Task: estimate the DFT-LDA result for Fe$_{4}$PtNi (P6/mmm, no. 191).
Answer: density of states within about 0.2 eV of the Fermi level 1.291 states/eV per atom, spin polarisation near the Fermi level 34.84 % and largest spin moment on one atom 1.804 μB

Task: estimate the MACE-MPA-0 (machine-learned potential) result for KLiSn$_{4}$Cl$_{10}$ (I422, no. 97).
Answer: lowest optical phonon at the zone centre (negative if imaginary) -164.0 cm⁻¹

Task: estimate the DFT-LDA result for CdTe (P$\bar{3}$m1, no. 164).
Answer: volume 30.0 Å³ per atom
When CdTe (F-43m) is measured, the volume is 34.01 Å³/atom (diffraction).

Q: What does r2SCAN meta-GGA give for Cd3ZnTe2Se2 (Pm) (P1 order with 58% unlike pairs)?
A: The electron effective mass is 0.10 electron masses.

Q: What does DFT (PBEsol) give for Cr2Pt9Cu (I4/mmm) (I4/mmm order with 67% unlike pairs)?
A: The density of states within about 0.4 eV of the Fermi level is 1.062 states/eV per atom, the spin polarisation near the Fermi level is 35.23 %, the largest spin moment on one atom is 2.519 μB and the energy relative to the P4/mmm order is 0.510 meV/atom.

Task: estimate the DFT (PBEsol) result for Ag$_{3}$In (I4/mmm, no. 139) (-0.8% uniaxial strain along [001]).
Answer: volume 17.7 Å³ per atom
In the lab, unstrained Ag3In (Pm-3m) shows a volume of 17.79 Å³/atom (diffraction).

Task: estimate the DFT (PBEsol) result for Si2CGe (Cm) (+1.5% biaxial strain in the (001) plane).
Answer: volume 15.3 Å³ per atom

Task: estimate the r2SCAN meta-GGA result for NdSCl (P4/nmm, no. 129).
Answer: volume 22.7 Å³ per atom

Task: estimate the rev-vdW-DF2 result for CaAt$_{2}$ (P$\bar{3}$m1, no. 164) (+2% biaxial strain in the (0001) plane).
Answer: hole mass (harmonic mean over directions) 0.485 m_e, energy relative to the unstrained cell 3.116 meV/atom and mean in-plane stress, positive in tension 0.577 GPa

Task: estimate the PBEsol+SOC result for GaAl$_{3}$As$_{2}$P$_{2}$ (Pm, no. 6) (-4.5% uniaxial strain along [010], other dimensions held).
Answer: calculated band gap 0.88 eV

Task: estimate the r2SCAN meta-GGA result for CrMn$_{2}$Co (Fm$\bar{3}$m, no. 225) (remark: doubtful: the run may have ended in a false, metastable or unconverged electronic or spin state).
Answer: volume 13.2 Å³ per atom

Q: What does MACE-MPA-0 (machine-learned potential) give for Rh4Au2Ni5 (P-1) (remark: without LO-TO splitting)?
A: The highest zone-center phonon is 204 cm⁻¹.

Task: estimate the WC result for B$_{2}$SbAs (Cm, no. 8) (+3% uniaxial strain along [100], other dimensions held).
Answer: hole mass (harmonic mean over directions) 0.271 m_e, energy relative to the unstrained cell 10.98 meV/atom and uniaxial stress, positive in tension 7.109 GPa

Q: What does PBEsol+SOC give for FeB (Pnma, no. 62) (spins up-up-down-down)?
A: The calculated band gap is 0.00 eV.
In experiments on FeB (Pnma), the band gap is 0 eV (a metal, no gap).

Task: estimate the AM05 result for Cd$_{2}$ZnSe$_{2}$Te (I$\bar{4}$m2, no. 119).
Answer: hole mass (harmonic mean over directions) 0.176 m_e, shear modulus (Hill average) 14.82 GPa, Young's modulus (Hill average) 40.49 GPa, elastic constant C11 79.39 GPa and elastic constant C12 29.66 GPa

Task: estimate the r2SCAN+rVV10 result for MoPb$_{2}$S$_{4}$Se$_{2}$ (P$\bar{3}$m1, no. 164).
Answer: formation energy -0.17 eV per atom